Computed values

CoIrGeSi (P21) was studied in PBEsol, where its volume equals 12.7 Å³/atom.
Within EAM (force field), FeAu3 (C2/m) is found to have a volume of 15.5 Å³/atom.
AlB3P4 (Pmm2) (at 1.5 GPa) was studied in LDA, where its volume equals 16.2 Å³/atom.
Within PBEsol, Sn2Hf2SeS7 (P1) is found to have a volume of 20.2 Å³/atom.
Within PET-MAD-S 1.6 (machine-learned potential), B19 CdAu (Pmma) is found to have a volume of 18.8 Å³/atom. In experiments on it, the volume is 18.27 Å³/atom (diffraction).
Within PBEsol, In6GeS (P-6m2) is found to have a volume of 30.1 Å³/atom.
K2CoSe2 (Ibam) was studied in MACE-MPA-0 (machine-learned potential) (remark: not the ground state), where its volume equals 29.6 Å³/atom.
Within r²SCAN, Cu3SbS4 (I-43m) is found to have a volume of 18.0 Å³/atom. Experiment gives Cu3SbS4 (I-42m) a volume of 19.55 Å³/atom (diffraction).
CoNiSi4 (P4/mmm) (-0.75% uniaxial strain along [001]) was studied in PET-MAD-S 1.6 (machine-learned potential), where its volume equals 12.6 Å³/atom.
YScV2O6 (P-3m1) (spins alternating (0001) planes) was studied in PBE, where its volume equals 12.0 Å³/atom.
Within r²SCAN, MoW2Se9 (P-3m1) is found to have a volume of 29.7 Å³/atom.
PtAu (R-3m) was studied in PET-OMAD-S (machine-learned potential), where its volume equals 15.9 Å³/atom.
Within PET-OMat-S (machine-learned potential), Ni2CoSi6 (P-3m1) is found to have a volume of 13.1 Å³/atom.
CuPt-type GaInAs2 was studied in PBEsol, where its volume equals 25.5 Å³/atom.
Within PET-OMAD-S (machine-learned potential), rock-salt CsH (Fm-3m) is found to have a volume of 30.6 Å³/atom. Measurements on CsH (Fm-3m) find a volume of 32.40 Å³/atom (diffraction).
Within PBE, Tl3Zn3Nd2 (Pmmm) (+0.8% biaxial strain in the (010) plane) is found to have a volume of 25.2 Å³/atom.
Within PBEsol, Co6NbTi (P-6m2) (remark: doubtful) is found to have a volume of 11.4 Å³/atom.
Within PBE, Zn4Mg3O7 (R3m) (R3m order with 29% unlike pairs) is found to have a volume of 12.3 Å³/atom.
Within PBEsol, V3TiO8 (Cm) is found to have a volume of 11.3 Å³/atom.
rock-salt KBr (Fm-3m) (at 3 GPa) was studied in PBE+D3, where its volume equals 32.2 Å³/atom. As measured, KBr (Fm-3m) at ambient pressure has a volume of 35.94 Å³/atom (diffraction).
Al2Ga4PAs5 (P3m1) was studied in MACE-MPA-0 (machine-learned potential), where its volume equals 23.2 Å³/atom.
Within PBEsol, xenotime-type LaPO4 is found to have a volume of 13.6 Å³/atom. Experiment gives LaPO4 (P21/c) a volume of 12.74 Å³/atom (diffraction).
vacancy-ordered double perovskite K2TiCl6 (Fm-3m) was studied in PBE, where its volume equals 26.4 Å³/atom. Measurements on it find a volume of 26.08 Å³/atom (diffraction).
Within PBEsol, MoTi3N2 (Imm2) (+1.5% uniaxial strain along [010]) is found to have a volume of 12.3 Å³/atom.